Crystal  Space group  Case  Method  Remark  Result  measured
CaTiO<sub>3</sub>  No. 161  -  PBEsol  -  average volume per atom 11.2 Å3/atom  CaTiO3 (Pnma): volume 11.18 Å³/atom (diffraction)
AgLaTe2  R-3m  -  optB88-vdW  -  conduction-band effective mass 0.62 m₀  -
BeO  P42/mnm  +2% uniaxial strain along [110]  PET-MAD-S 1.6 (machine-learned potential)  -  total energy per atom referenced to zero strain 3.046 meV per atom; uniaxial normal stress (compression negative) 6.851 GPa  -
AuScO<sub>2</sub>  No. 166  -  HSE06  doubtful  conduction-band effective mass 0.37 m₀  -
AgBiSTe  No. 160  -  LDA  -  G<sub>Hill</sub> 25.44 GPa; modulus of elasticity (Hill average) 68.24 GPa; c<sub>11</sub> 112.9 GPa; c<sub>12</sub> 53.52 GPa; c<sub>13</sub> 56.99 GPa; c<sub>33</sub> 88.54 GPa  -
Ag<sub>6</sub>S<sub>2</sub>Se  No. 139  -  LDA  -  average volume per atom 18.8 Å3/atom  -
V3Zn6Al2Ga  C2/m  at 8 GPa  HSE06  -  average volume per atom 13.2 Å3/atom  -
ordered W<sub>0.5</sub>Mo<sub>0.5</sub>Pt<sub>2</sub>  No. 123  -  OFR2  -  N(E) within ~0.2 eV of E<sub>F</sub> 0.697 states/eV per atom  -
Cs4K2Rb2Se3S  Fmm2  -  PBEsol  -  polycrystalline transverse sound velocity 1.270 km/s; θ<sub>D</sub>^el 121.4 K  -
NiCu<sub>2</sub>In  No. 123  -  r2SCAN  -  heat of formation -0.02 eV per atom  -
ordered PbSnSe<sub>0.5</sub>Te<sub>1.5</sub>  No. 160  under biaxial strain of +0.5% in the (0001) plane  PBEsol  -  average volume per atom 31.1 Å3/atom  -
Sc6Bi2SbS3  C2/m  -1.6% uniaxial strain along [010]  PBEsol  without LO-TO splitting  highest Γ-point phonon frequency 321 cm-1  -
Cu<sub>7</sub>Ga  No. 225  -  GFN1-xTB (tight binding)  without LO-TO splitting  highest Γ-point phonon frequency 150 cm-1  -
MgAl  No. 65  in the MgZn lattice  r2SCAN  -  N(E) within ~0.4 eV of E<sub>F</sub> 0.338 states/eV per atom; orientationally averaged unscreened plasma frequency 8.640 eV; directionally averaged resistivity–mean free path product 8.184 10⁻¹⁶ Ω m²  -
TaV3Ge2C2  P3m1  -  LDA  -  average volume per atom 11.9 Å3/atom  -
ordered NaHgTe<sub>0.5</sub>Se<sub>0.5</sub>  No. 12  -  PBEsol  -  direction-averaged hole mass m<sub>h</sub> (harmonic mean) 0.367 m₀; G<sub>Hill</sub> 5.31 GPa; modulus of elasticity (Hill average) 13.97 GPa; highest Γ-point phonon frequency of the simulation cell 221.3 cm-1; formation energy referenced to the C2/m phases of NaHgSe and NaHgTe 2.341 meV per atom; VRH Poisson's ratio 0.315  -